Computed values

Compound  Symmetry  System  Method  Remark  Result  experimental value
Ni₂MoO₅  P1̄  -  r²SCAN+U  -  formation energy -1.6 eV/atom  -
CuCoAuSe₃  P2/m  -  r²SCAN+rVV10  -  formation energy -0.1 eV/atom  -
CaRhGe₂  Cmcm  -  a learned potential, on a structure that the potential relaxed and DFT didn't  -  volume by a learned potential, on a structure that it relaxed and DFT didn't 18.24 Å³ per atom; formation energy by a learned potential, on a structure that it relaxed and DFT didn't -0.633 eV per atom; energy above rivals by a learned potential, on a structure that it relaxed and DFT didn't 67 meV per atom  -
LiLa4MoRe2O12  P-1  (11-2) surface  r²SCAN  -  surface energy 1.4 J/m2  -
FeAl₂  Fddd  -  r²SCAN  -  density 4.29 g/cm³; energy above competing phases 39 meV/atom; cohesive energy 4.16 eV/atom; states at Fermi level 0.38 per eV per atom  -
Ge₃As₂Se₃  P4/mmm  -  r²SCAN+rVV10  -  formation energy 0.0 eV/atom  -
PbCrO₄  P2₁/c  light: 405, lifetime: 1, gap: HSE06, bands: semilocal  a photovoltaic cell's simulation (drift-diffusion, with HSE06's gap and AMSET on r²SCAN's bands)  -  cell efficiency under the laser at 405 nm 56.1 %; open-circuit voltage under the laser at 405 nm 2.33 V; short-circuit current per watt under the laser at 405 nm 290 mA/W; fill factor under the laser at 405 nm 83 %  -
CaV₂O₆  Pbcn  -  r²SCAN+rVV10  -  bulk modulus 118 GPa  CaV2O6 (C2/m): bulk modulus 49.1 GPa (powder, high-pressure synchrotron X-ray diffraction)
SrAg₂S₂ (100) surface  I4₁/amd  -  r²SCAN  may be polar  surface energy 0.6 J/m2  -
Co₇(CO₃)(P₂O₇)₃  P1̄  -  r²SCAN+U  the magnetic order is undecided  largest atomic moment 2.64 μB; magnetisation 0.08 T; lead of parallel spins over the best other order -2 meV per magnetic atom  -
Ir3Ge7  Im-3m  -  r²SCAN  -  magnetic moment 0.0 μB/atom  -
MnTi₂O₆  P4₂/mnm  -  HSE06  -  largest atomic moment 2.59 μB; magnetisation 0.00 T; lead of parallel spins over the best other order -4 meV per magnetic atom  -
K₆PbMgSc₄S₁₂  P1̄  -  HSE06  -  formation energy -1.6 eV/atom  -
BaPbCr₂O₅  P1̄  -  r²SCAN+U  -  volume 15 Å³/atom  -
ZrV₂O₆  I4/mmm  -  r²SCAN+U  -  largest atomic moment 0.69 μB; magnetisation 0.00 T; lead of parallel spins over the best other order -9 meV per magnetic atom  -
Mg₅Ni₂O₈  Immm  start: r²SCAN  spin-polarised G₀W₀@r²SCAN  -  margin from the conduction edge up to the lowest empty d level by G0W0 from r2SCAN 0.00 eV  -